How well do first-principles methods describe C4H2O4Pb (P21/c)?

Volume: calculated: r2SCAN+rVV10 11.6 Å³/atom | lab: 12.17 Å³/atom (293 K, diffraction)